Crystal; Space group; System; measured; Functional; Calculated E_g [eV]
Cu2S; -; (001) film, about 8 Å thick, with Li for the outermost Cu; -; HSE06; 1.6
ZrTiO4; C2; -; ZrTiO4 (alloy, Pbcn): band gap = 3.65 eV (diffuse reflectance at room temperature); PBE; 2.4
Ge2BiSbTe5; Cm, no. 8; (010) facet, 12.1 Å slab; -; PBEsol; 0.5
zinc-blende GaSb; -; (110) facet, 4.3 Å slab; bulk GaSb (F-43m): band gap = 0.73 eV (298 K); HSE06@PBE; 1.5
Ba2SnTiO6; Amm2, no. 38; -; -; PBE0; 4.5
beta-InSe; P63/mmc, no. 194; free-standing 2D crystal, 2L; bulk InSe (P63/mmc): band gap = 1.27 eV (300 K, optical absorption); LDA; 0.9
CaF2; -; (111) thin film, approximately 13 Å thick, with Br on the outermost F sites; -; PBEsol; 4.2
Ag2ClBr; R-3m; (11-20) surface, 5.9 Å film; -; HSE06@PBE; 2.1